Calculated properties

| Crystal | Symmetry | System | Functional | Remark | Result | lab value |
|---|---|---|---|---|---|---|
| KRhO2 | #164 | - | r2SCAN | - | direction-averaged hole mass mh (harmonic mean) 3.532 m0 | - |
| In4N3P | #121 | - | r2SCAN | - | enthalpy of formation -0.08 eV per atom | - |
| ZrSi2C3 | #44 | - | LAK | doubtful: it includes the strain energy of another functional's geometry | enthalpy of formation -0.13 eV per atom | - |
| KAuCl2 | R-3m | - | PBEsol+D3(BJ) | doubtful: it relaxed to a cell whose proportions differ from the given one's by over 8% | second-order elastic constant C44 -2.57 GPa | - |
| RbSrRhF6 | P312 | - | HSE06 | - | calculated band gap 4.48 eV | - |
| CaPd2PGe | I4mm | - | r2SCAN+rVV10 | - | mean density of states in a window of roughly ±0.2 eV centred on EF 0.438 states/eV per atom | - |
| ScZn2 | P6/mmm | - | HSE06 | - | mean density of states in a window of roughly ±0.2 eV centred on EF 0.487 states/eV per atom; average band velocity magnitude at EF 6.396 10⁵ m/s | - |
| MgAg5 | F-43m | - | r2SCAN | - | mean density of states in a window of roughly ±0.2 eV centred on EF 0.337 states/eV per atom | - |
| CaAl2P2 | #166 | - | LDA | doubtful: the gap is so narrow that the bands may be crossed or inverted | calculated lowest direct bandgap 1.564 eV | - |
| Sn3Si2 | #44 | +1% uniaxial strain along [010] | r2SCAN | - | longest center-to-vertex distance in the Si coordination polyhedron 2.636 Å; strain averaged over the two transverse directions -0.227 % | - |
| B2NP | #31 | -2.25% uniaxial strain along [010] | r2SCAN | - | lowest zone-centre optic mode frequency (negative when imaginary) 238.8 cm-1; average lattice thermal conductivity at 300 K 53.73 W m-1 K-1; κl,avg (300 K, no isotope scattering) 56.34 W m-1 K-1 | - |
| SeO2 | #19 | - | LDA | - | volume per atom 13.2 Å3/atom | SeO2 (P42/mbc): volume = 14.58 Å³/atom (139 K, diffraction) |
| NaLi2P | #225 | - | AM05 | - | direction-averaged hole mass mh (harmonic mean) 0.361 m0 | - |
| PdNi2InSb | #156 | at 5 GPa | PBEsol | without LO-TO splitting | ω_max(Γ) 291 cm-1 | - |
| ThO2 | Fm-3m | -0.75% uniaxial strain along [111] | r2SCAN | - | strain energy 0.578 meV per atom; axial stress under uniaxial loading (tensile positive) -1.563 GPa | - |
| GeSnS3Te | #156 | -1.5% biaxial strain in the (0001) plane, other dimensions held | rev-vdW-DF2 | - | mean density of states in a window of roughly ±0.2 eV centred on EF 0.487 states/eV per atom; strain energy 3.704 meV per atom; direction-averaged in-plane stress σip (positive for tension) -1.625 GPa | - |
| Ca2Rh | #140 | - | HSE06 | doubtful: it includes the strain energy of another functional's geometry | enthalpy of formation -0.37 eV per atom | - |
| Y2ScAlO6 | C2/m | - | r2SCAN | - | direction-averaged hole mass mh (harmonic mean) 1.084 m0; highest zone-center phonon frequency of the computed cell 739.1 cm-1 | - |
| ZrV2S4Se2 | #164 | -1.5% biaxial strain in the (0001) plane | rVV10 | - | mean density of states in a window of roughly ±0.2 eV centred on EF 0.410 states/eV per atom; spin polarization P close to the Fermi level 66.36 %; maximum site-projected spin moment 1.065 μB; strain energy 3.967 meV per atom; direction-averaged in-plane stress σip (positive for tension) -2.127 GPa | - |
| Hf3TiC2Si2 | #156 | - | PET-OMat-S (machine-learned potential) | - | bulk modulus K 159 GPa | - |
| Zr2TiNb6 | #69 | at 6 GPa | r2SCAN+D3(BJ) | - | mean density of states in a window of roughly ±0.2 eV centred on EF 1.465 states/eV per atom | - |
| Co2NbSi2 | I4/mmm | +2.4% biaxial strain in the (100) plane | LDA | - | volume per atom 12.6 Å3/atom | - |
| NaGeP | #156 | - | LDA (VWN) | - | direction-averaged hole mass mh (harmonic mean) 0.429 m0 | - |
| Sc5Ga3N8 | #99 | - | r2SCAN | - | direction-averaged hole mass mh (harmonic mean) 0.386 m0 | - |
| SrCd2Ga2 | #139 | - | PBEsol | - | volume per atom 22.7 Å3/atom | - |
| Zn3CdO2S2 | #5 | - | r2SCAN+D3(BJ) | - | direction-averaged hole mass mh (harmonic mean) 0.504 m0; energy relative to the composition-weighted average of Cd2OS and Zn2OS in their I-42d forms 3.949 meV per atom | - |
| V2Sn3S7Se3 | #156 | - | rVV10 | without LO-TO splitting | ω_max(Γ) 348 cm-1 | - |
| Hf4C2AsSe | P-6m2 | - | r2SCAN+SOC | - | enthalpy of formation -1.23 eV per atom | - |
| In5Al2As4P3 | #160 | - | r2SCAN | - | direction-averaged hole mass mh (harmonic mean) 0.182 m0 | - |
| Cs8AsPI2 | #12 | - | PBEsol | doubtful: it relaxed to a cell whose proportions differ from the given one's by over 8% | enthalpy of formation -0.73 eV per atom | - |
| PbGe2S6 | Fdd2 | - | PBEsol | doubtful: the cell's symmetry or starting geometry may have kept it from a lower structure | calculated lowest direct bandgap 0.809 eV | - |
| TlPS3 | #71 | - | PBEsol | - | lowest zone-centre optic mode frequency (negative when imaginary) 22.10 cm-1; average high-frequency dielectric constant 6.881; directionally averaged long-wavelength refractive index 2.623 | - |